HSE06 hybrid DFT run on Bi14O20(SO4) (Cm) finished: calculated minimum direct band gap = 4.08 eV, calculated Eg^SOC = 3.66 eV, mass per unit volume = 8.31 g/cm^3, energy relative to the most stable decomposition products = -18 meV/atom
r2SCAN meta-GGA run on orthorhombic Ac2O3 (actinium(III) oxide) (Pnma), (013)-oriented surface finished: surface energy σ = 0.81 J/m²
r2SCAN meta-GGA run on cubic Cr2GaTe4 (Fd-3m) finished: formation energy = -0.43 eV atom⁻¹
r²SCAN+rVV10 run on tetragonal ThBa10Te24 (P422) finished: compression modulus = 34 GPa
HSE06 hybrid DFT run on RbCuS (P63/mmc) finished: net magnetization = 0.00 μB per atom
an optimally tuned hybrid (PBE-based) run on rhombohedral RhKSe2 (R-3m) finished: short-range HFX fraction αSR (tuned) = 21.6 %, Wannier function spread (tuning orbital) = 2.77 Å²
HSEsol run on BaScHfSbS6 (Pc) finished: net magnetization = 0.00 μB per atom
r2SCAN meta-GGA run on Zn3MoN4 (Pmn21) finished: atomic volume = 12.1 Å³/atom; vs experiment: volume = 12.33 Å³/atom (295 K, diffraction)